DFT results

MgLa2InN in P4/mmm by BLYP -> average DOS within approximately ±0.2 eV of the Fermi level 0.370 states/eV per atom
Cs2AlBr5 in P4/mmm by PBEsol+D3(BJ) -> electron effective mass m* 0.46 m_0
ordered Mo0.75W0.25O3 in No. 1 by GGA-PBEsol -> computed band gap Eg 1.36 eV
In3P2As in No. 186 by HSE -> computed band gap Eg 1.01 eV
Zr2NbMo3 in No. 166 by PET-OMAD-S (machine-learned potential) -> lowest zone-center optical phonon frequency (negative if imaginary) 156.3 cm^-1
InGa3Sb2As2 in No. 156 by HSE -> computed band gap Eg 0.00 eV
TaAgGa2 in No. 123 by MACE-MPA-0 (machine-learned potential) -> heat of formation -0.05 eV/atom
B2NP in No. 115, -3% isotropic strain within the (110) plane by mBEEF -> computed band gap Eg 1.23 eV
PtCu in No. 221 by r²SCAN -> mean atomic volume 13.4 Å³ per atom
ScZnAlO4 in No. 160 by HSE -> computed band gap Eg 5.10 eV
Li3Tl in No. 225 by PET-OMAD-S (machine-learned potential) -> mean atomic volume 17.9 Å³ per atom [observed: volume 18.55 Å³/atom (diffraction)]
ordered Ge0.5Si0.5O2 in No. 109, +1% [110] uniaxial strain by GGA-PBEsol -> lowest zone-center optical phonon frequency (negative if imaginary) 185.1 cm^-1, lattice thermal conductivity (κxx + κyy + κzz)/3 at room temperature 29.08 W/(m K), lattice thermal conductivity κ⊥ (normal to c) at room temperature 25.35 W/(m K), κL,c(300 K) 36.55 W/(m K), Tr(κL)/3 at room temperature with zero isotopic mass variance 30.07 W/(m K)
CoRh2Au in No. 119 by HSE -> computed band gap Eg 0.00 eV
ZnInGaS4 in No. 82 by HSE -> computed band gap Eg 3.00 eV
Zr4FeCo in No. 97 by EAM (force field) (remark: doubtful: it relaxed to a cell whose proportions differ from the given one's by over 8%) -> mean atomic volume 18.1 Å³ per atom
SrVF6 in No. 166, +2% isotropic strain within the (11-20) plane by r²SCAN -> net magnetic moment μ 0.12 μB/atom
Ti2IrSi2 in No. 127 by PET-OMat-S (machine-learned potential) (remark: without LO-TO splitting) -> ω_max(Γ) 466 cm^-1
Cu2Sb in No. 225, at the lattice parameters of Rh2Sb by WC -> computed band gap Eg 0.00 eV [observed: unstrained Cu2Sb (P4/nmm): band gap 0 eV (a metal, no gap)]
BaPtAs in P-6m2 by r²SCAN -> average DOS within approximately ±0.4 eV of the Fermi level 0.635 states/eV per atom, highest Γ-point phonon frequency of the simulation cell 204.6 cm^-1
Ba2Sr2AsSbBr2 in No. 10 by PET-MAD-S 1.6 (machine-learned potential) -> Hill-averaged shear modulus GH 15.97 GPa, Young's modulus E in the Hill approximation 39.54 GPa, highest Γ-point phonon frequency of the simulation cell 148.7 cm^-1, alloy formation enthalpy from the P2/m parent compounds Sr4AsSbBr2 and Ba4AsSbBr2 20.64 meV atom⁻¹, Poisson's ratio (Voigt–Reuss–Hill average) 0.238, longitudinal wave velocity of the polycrystalline aggregate 3.258 km/s
rock-salt VC in Fm-3m by PET-MAD-S 1.6 (machine-learned potential) -> mean atomic volume 8.9 Å³ per atom [observed: volume 9.14 Å³/atom (diffraction)]
YRu2Si2 in No. 69 by r2SCAN+rVV10 -> average DOS within approximately ±0.4 eV of the Fermi level 0.450 states/eV per atom
ordered In0.5Al0.5Sb in No. 156, -2.25% isotropic strain within the (0001) plane by r2SCAN+rVV10 -> mean atomic volume 30.8 Å³ per atom
Rb2Na2HgAs2 in No. 166, at the lattice parameters of K2Na2HgAs2 by DFT-LDA -> lowest zone-center optical phonon frequency (negative if imaginary) 22.12 cm^-1
zinc-blende Si0.5Ge0.5 in No. 216, +0.5% [110] uniaxial strain by GGA-PBEsol -> elastic strain energy 0.229 meV atom⁻¹, uniaxial stress (tension positive) 0.700 GPa
Ca2IrH5 in No. 107, at the lattice parameters of Sr2IrH5 by HSE -> computed band gap Eg 1.58 eV
MgCd3Hg2Se2Te4 in No. 1 by r²SCAN -> hole effective mass (harmonic mean over directions) 0.191 m_0, highest Γ-point phonon frequency of the simulation cell 263.6 cm^-1, alloy formation enthalpy from the Cm parent compounds Cd2HgSeTe2 and Mg2HgSeTe2 -2.558 meV atom⁻¹
Sr2YScAg2Se6 in No. 8 by GGA-PBEsol (remark: without LO-TO splitting) -> ω_max(Γ) 238 cm^-1
zinc-blende ZnS in F-43m, -1% uniaxial strain along [001] by r2SCAN+D4 -> lowest zone-center optical phonon frequency (negative if imaginary) 278.6 cm^-1, average high-frequency dielectric constant 5.434, directionally averaged long-wavelength refractive index 2.331, ne − no -0.011 [observed: unstrained ZnS (cubic, F-43m): refractive index 2.3 (at 1060 nm, 298 K); unstrained ZnS (wurtzite, P63mc): size of the birefringence 0.004 (single crystal, at 1400 nm); unstrained ZnS (zincblende, F-43m): electronic permittivity 5]
SnO2 in No. 12 by PET-OMat-S (machine-learned potential) -> mean atomic volume 14.6 Å³ per atom [observed: SnO2 (P42/mnm): volume 11.92 Å³/atom (diffraction)]
LuTaN2 in No. 194 by r²SCAN -> heat of formation -1.73 eV/atom
Ca2AuIn in P4/mmm by PET-MAD-S 1.6 (machine-learned potential) (remark: without LO-TO splitting) -> ω_max(Γ) 189 cm^-1